Pt3PdGeSi3 (Pm, no. 6), +2% [010] uniaxial strain
functional: DFT-PBEsol
volume: 15 Å³ per atom

Ga2AsSb (Pmn21)
functional: DFT-PBEsol
elastic Debye temperature: 284.7 K

Co2GeSi (Pmn2_1, no. 31)
functional: DFT-PBEsol
volume: 12 Å³ per atom

CuPt-ordered InGaSb2, under an applied pressure of 4 GPa
functional: DFT-PBEsol
volume: 29 Å³ per atom

Sr2ZrSnO6 (Pmm2, no. 25)
functional: DFT-PBEsol
lattice constant a: 4.107 Å
lattice constant b: 8.155 Å
lattice constant c: 4.117 Å
density: 5.795 g/cm³
mean distance to the nearest neighbour: 2.186 Å
shortest distance from Sn to another atom: 2.018 Å

CdZnSeTe (Pm), +1% biaxial strain in the (001) plane
functional: Stillinger-Weber (force field)
energy relative to the unstrained cell: 1.677 meV/atom
mean in-plane stress, positive in tension: 0.950 GPa

Na2In2O3Se (Imm2, no. 44), fixed Na2Bi2O3Se cell
functional: DFT-PBE
mean distance to the nearest neighbour: 2.313 Å
mean distance from the In site to its first shell of neighbours: 2.326 Å

tritin tetranitride (P31c, no. 159)
functional: DFT-PBEsol
mean electron mass: 0.10 electron masses

rock-salt germanium(II) selenide
functional: PW91
volume: 23 Å³ per atom
measured: GeSe (Pnma): volume 22.91 Å³/atom (diffraction)

BeBrCl (Ima2, no. 46)
functional: PBE+D3(BJ)
lowest optical phonon at the zone centre (negative if imaginary): 50.44 cm⁻¹
mean electronic relative permittivity: 2.862
long-wavelength refractive index (mean over directions): 1.692

Na3TaS4 (I-43m)
functional: HSE06@PBE
calculated smallest direct gap: 3.279 eV

Cd2Ga2O5 (P-3m1, no. 164)
functional: rev-vdW-DF2
volume: 12 Å³ per atom

Bi2Pd (I4/mmm, no. 139)
functional: DFT (LDA)
lowest optical phonon at the zone centre (negative if imaginary): 45.37 cm⁻¹

altaite (lead monotelluride), +2.4% [001] uniaxial strain
functional: DFT (LDA)
remark: doubtful
mean electronic relative permittivity: 32.07
long-wavelength refractive index (mean over directions): 5.663
measured: unstrained PbTe (Fm-3m): refractive index 5.73 (long-wavelength limit, n infinity); unstrained PbTe (cubic, Fm-3m): electronic permittivity 33

InBNP (P-6m2, no. 187)
functional: r²SCAN+D3(BJ)
remark: doubtful
hole mass (harmonic mean over directions): 0.288 m_e

Mo4SSe4Te3 (P3m1, no. 156), biaxial ε∥ = +2%, (0001) plane
functional: r²SCAN+rVV10
volume: 23 Å³ per atom